Calculated properties

| Compound | Symmetry | System | experiment | Theory | Result |
|---|---|---|---|---|---|
| La3AlC3 | Pmma | - | - | DFT-r2SCAN | shear modulus 33 GPa; Young's modulus 85 GPa |
| Ba4Cu3Mn2O4S4 | Ibam | (012) surface | - | DFT-r2SCAN | surface energy 0.7 J/m2 |
| BaCu2Ga | #166 | - | - | DFT-r2SCAN | phonon-limited resistivity at room temperature along the most conductive direction (r2SCAN, with any spin-orbit correction) 15.57 μΩ-cm |
| Ag2GaTe3(100) surface | #44 | - | - | r²SCAN+rVV10 | work function 5.2 eV |
| Y2RhSi | Amm2 | - | - | anisotropic Eliashberg theory in PBEsol | superconducting transition temperature from anisotropic Eliashberg theory 1.0 K |
| BiSc(PO4)2 | #119 | - | - | DFT-HSE06 | computed band gap 4.9 eV |
| SmPdZn | #189 | - | - | r²SCAN, from the optical spectrum | plasma frequency of the conduction electrons 3.75 eV |
| Li2CdSnS4 | #121 | - | Li2CdSnS4 (Pmn21): band gap 3.26 eV (powder, diffuse reflectance) | DFT-HSE06 | computed band gap 3.0 eV |
| MgV2(AsO4)2F2 | P1 | - | - | r²SCAN+U | theoretical density 3.96 g cm⁻³; E_compound − E_competing phases 49 meV atom⁻¹ |
| CaCu5-type YCu5 | - | - | - | DFT-r2SCAN | second-largest principal plasma energy ħω_p as a fraction of the largest 0.62; solar absorptance of a flat surface 28 %; visible light transmittance of a film 10 nm thick 38 %; plasmonic FOM (−Re ε/Im ε) at 633 nm 0.88; R at 633 nm 67 %; reflectance difference between polarizations at 633 nm 19 points |
| YWN2(012) surface | #62 | - | - | DFT-r2SCAN | surface energy 1.8 J/m2 |
| BaZnSbF | #129 | - | - | DFT-r2SCAN | K0 47 GPa |
| Ag2ZnSiS4 | Pc | (011) surface | - | r²SCAN+rVV10 | surface energy 0.5 J/m2 |
| CsGaS3 | #14 | - | - | DFT-r2SCAN | E_f -1.0 eV/atom |
| α-Ta2C | - | - | formation enthalpy -202.92 kJ/mol (298 K) | r²SCAN+D4 | E_f -0.7 eV/atom |
| NaFe2Mo3O12 | P-1 | - | - | r²SCAN+U, with HSE06's ε∞ | low-frequency dielectric constant 10 |